ZnSnO3 (space group Pnc2, orthorhombic), neutral Sn-on-Zn antisite defect, 40-atom supercell; DFT (r2SCAN); mean outward relaxation of the nearest neighbours around the defect -0.022 angstrom; maximum host-atom displacement Δr_max 0.125 angstrom
VIr3 (space group P63/mmc); MACE-MPA-0 (machine-learned potential); V/N 14.0 Å3/atom; vs experiment: VIr3 (Pm-3m): volume 13.85 Å³/atom (diffraction)
KBr3 (space group R-3m, rhombohedral), Se-on-Br substitution (2-fold site), 1 of 24 replaced; r²SCAN+rVV10; substitution energy E_sub 1.51 eV
CoNi2Cu (space group R-3m, rhombohedral); PET-OMat-S (machine-learned potential); E_f 0.01 eV atom⁻¹